formula & symmetry & system & method & remark & result & observed \\
\hline
CoScZrO5 & Pbam & - & r²SCAN+U & - & crystal density 5.46 g cm⁻³; E$_{compound}$ − E$_{competing}$ phases 113 meV atom⁻¹ & - \\
MnHf$_2$S$_4$ & Fd$\bar{3}$m, cubic & - & DFT-r2SCAN & - & magnetic moment 0.61 μ_B/atom & - \\
Ta$_4$WFe & P$\bar{3}$m1, trigonal & - & DFT-r2SCAN & - & crystal density 16.14 g cm⁻³; E$_{coh}$ per atom 7.32 eV atom⁻¹; electronic density of states at the Fermi level N(E$_F$) 0.901 per eV per atom & - \\
Fe$_5$Co$_2$Al$_7$ & C2/m, monoclinic & - & DFT-r2SCAN & - & V/N 12.2 Å³/atom & - \\
La$_2$FeVO$_6$ & P2$_1$/c, monoclinic & - & r²SCAN+U & - & V/N 12.2 Å³/atom & - \\
Cs$_2$SrFeI$_5$F & Cm, monoclinic & - & r²SCAN+U & - & G 10 GPa; elastic modulus 25 GPa & - \\
Bi$_3$InTe$_6$ & R3m, rhombohedral & - & r²SCAN+rVV10 & - & V/N 34.0 Å³/atom & - \\
Y2Be2SiO7 & P-421m & - & DFT-r2SCAN & - & K$_0$ 172 GPa & - \\
Si2O3NH & P21 & - & r²SCAN+rVV10 & - & crystal density 2.45 g cm⁻³; E$_{compound}$ − E$_{competing}$ phases 16 meV atom⁻¹; E$_{coh}$ per atom 5.86 eV atom⁻¹ & - \\
Sc2SnB2 & Cmmm & no spin & DFT-r2SCAN & - & crystal density 4.91 g cm⁻³; E$_{coh}$ per atom 5.38 eV atom⁻¹; electronic density of states at the Fermi level N(E$_F$) 0.452 per eV per atom & - \\
SrAu4S3 & R-3c & - & r²SCAN+rVV10 & - & V/N 22.1 Å³/atom & - \\
Tl$_2$Hg$_3$Te$_4$ & C2/c, monoclinic & - & r²SCAN+rVV10 & - & V/N 32.2 Å³/atom & volume = 31.42 Å³/atom (293 K, diffraction) \\
LiBi$_2$VO$_6$ & Cc, monoclinic & - & G0W0 with spin-orbit coupling & - & calculated band-gap energy 3.84 eV & - \\
NbMoO4 & Cmmm & - & r²SCAN+U, by a search for non-collinear orders & - & net magnetic moment (non-collinear calculation) 0.00 μB per formula unit & - \\
ScIr$_5$SnB$_3$ & Pmc2$_1$, orthorhombic & - & DFT-HSE06 & - & calculated band-gap energy 0.00 eV & - \\
Ba4Ni5Si4O20 & C2/m & - & r²SCAN+U & - & crystal density 4.75 g cm⁻³ & - \\
K$_2$RhO$_3$ & Immm, orthorhombic & - & DFT-r2SCAN & - & K$_0$ 52 GPa & - \\
YMnAl$_4$(100) slab & F$\bar{4}$3m, cubic & - & DFT-r2SCAN & - & surface formation energy 1.09 J/m2 & - \\
NaF & P6$_3$/mmc, hexagonal & - & DFT-r2SCAN & - & magnetic moment 0.00 μ_B/atom & - \\
GeTa$_2$Te$_6$ & P2$_1$/c, monoclinic & - & r²SCAN+rVV10 & - & ΔE$_f$ -0.23 eV atom⁻¹ & - \\
ErZrSbO5 & P21/c & - & DFT-r2SCAN & - & crystal density 6.92 g cm⁻³; E$_{compound}$ − E$_{competing}$ phases 23 meV atom⁻¹ & - \\
In2VAsSe6 & P21/m & - & r²SCAN+rVV10 & the magnetic order is undecided & highest magnetic moment on any atom 1.85 Bohr magnetons; magnetization 0.09 T; magnitude of the spin polarization at the Fermi level 57 %; energy of the lowest non-ferromagnetic order relative to the ferromagnetic state 0.0 meV per magnetic atom & - \\
orthorhombic YFeO$_3$ & Pnma, orthorhombic & - & DFT-HSE06 & - & ΔE$_f$ -2.76 eV atom⁻¹ & - \\
CoB & I4$_1$/amd, tetragonal & - & DFT-r2SCAN & - & G 162 GPa; elastic modulus 415 GPa & - \\